{"formula": "Sn4O5", "sg": "I4/m, #87", "xc": "r2SCAN meta-GGA", "average volume per atom [Å³ per atom]": 16}
{"formula": "TiPdGe", "sg": "P-62m", "case": "+1% uniaxial strain along [11-20]", "observed": "unstrained TiPdGe (P-62m): volume = 15.52 Å³/atom (293 K, diffraction)", "xc": "rev-vdW-DF2", "average volume per atom [Å³ per atom]": 16}
{"formula": "LaAuGa2", "sg": "R-3m, #166", "case": "biaxially strained by +1.5% in the (0001) plane", "xc": "r2SCAN+SOC", "average volume per atom [Å³ per atom]": 22}
{"formula": "AgGePSe", "sg": "R3m", "xc": "HSE06 hybrid DFT", "average volume per atom [Å³ per atom]": 23}